BaSrSiS₄ [P2₁/m] by r2SCAN+rVV10 shifted to the HSE06 gap => long-wavelength refractive index 2.15, ion-clamped dielectric constant 4.62, optical constant n at 589 nm 2.22, long-wavelength birefringence 0.045, 589 nm birefringence 0.049, Abbe's number 23
CaPd6In [P-6m2] by r2SCAN meta-GGA => avg. Bader vol. (Ca) 11.2 Å3, avg. Bader vol. (Pd) 17.6 Å3, avg. Bader vol. (In) 15.3 Å3
FePd₃Pt₂ [Cmmm] by r2SCAN meta-GGA => cell volume per atom 14.7 Å³/atom
LiFeGe₂O₆ [C2/c] by HSE06 hybrid DFT => size of the largest magnetic moment inside any iron atomic sphere 3.98 Bohr magnetons, size of the largest magnetic moment inside any oxygen atomic sphere 0.12 Bohr magnetons [observed: LiFeGe2O6 (P21/c): ordered moment 4.48 μB (for Fe, at 1.5 K, by neutron diffraction)]
Y₆CuTe₅ [C2/m] by r2SCAN+rVV10 => elastic constant C46 14.9 GPa
KMnP4O12 [C2/m] by r2SCAN+U => K 3p orbital occupancy per atom 6.0, mean energy of the filled potassium 3p states measured from the valence band edge -10.67 eV, Mn 3d orbital occupancy per atom 4.8, mean energy of the filled manganese 3d states measured from the valence band edge -3.42 eV, P 3p orbital occupancy per atom 1.1, mean energy of the filled phosphorus 3p states measured from the valence band edge -6.09 eV
Zr₂MnFe [P4/mmm] by r2SCAN meta-GGA => mean interband ε″ (800–2500 nm) 22
Ti₃Nb₃Si₄ [Amm2] by r2SCAN meta-GGA => absorption cross section per unit volume of a small sphere in water from 400 to 700 nm 13 μm²/μm³, absorption cross section per unit volume of a small sphere in water from 700 to 1350 nm 4.5 μm²/μm³